TaIr2RuSi2 (I4mm) was studied in DFT-r2SCAN, where its polycrystalline shear modulus in the Voigt-Reuss-Hill approximation equals 134.5 GPa, its polycrystalline Young's modulus (Hill) equals 349.3 GPa, its energy relative to the composition-weighted average of TaRu3Si2 and TaIr3Si2 in their P4/mmm forms equals -98.68 meV atom⁻¹, its Voigt-Reuss-Hill Poisson ratio ν_VRH equals 0.299, its aggregate compressional wave velocity VP equals 5.661 km/s and its transverse wave speed cT in a polycrystalline solid equals 3.032 km/s.
BaAgSi (P213) was studied in PET-MAD-S 1.6 (machine-learned potential), where its polycrystalline shear modulus in the Voigt-Reuss-Hill approximation equals 18.87 GPa, its polycrystalline Young's modulus (Hill) equals 50.07 GPa, its C11 equals 65.82 GPa, its C12 equals 39.28 GPa, its C44 equals 23.90 GPa and its Voigt-Reuss-Hill Poisson ratio ν_VRH equals 0.327.
MnAl2O4 spinel (Fd-3m) was studied in DFT-PBEsol (remark: not the ground state), where its polycrystalline shear modulus in the Voigt-Reuss-Hill approximation equals 79.84 GPa, its polycrystalline Young's modulus (Hill) equals 210.8 GPa, its C11 equals 267.0 GPa, its C44 equals 104.2 GPa, its maximum atom-resolved spin moment equals 4.367 μB and its transverse wave speed cT in a polycrystalline solid equals 4.373 km/s. In experiments on it, the shear modulus is 88.7 GPa (single crystal, Brillouin scattering), the C11 is 271.3 GPa (single crystal, Brillouin scattering), the C44 is 124.9 GPa (single crystal, Brillouin scattering) and the ordered moment is 3.58 μB (spinel, for Mn, 4.2 K, tetrahedral site, inversion 0.042, not corrected for inversion, neutron diffraction).
Ba4PBr5 (Immm) was studied in MACE-MPA-0+D3(BJ) (machine-learned potential), where its polycrystalline shear modulus in the Voigt-Reuss-Hill approximation equals 11.56 GPa, its polycrystalline Young's modulus (Hill) equals 29.91 GPa, its highest zone-center phonon frequency of the computed cell equals 202.4 cm⁻¹, its Voigt-Reuss-Hill Poisson ratio ν_VRH equals 0.294, its aggregate compressional wave velocity VP equals 3.062 km/s and its transverse wave speed cT in a polycrystalline solid equals 1.655 km/s.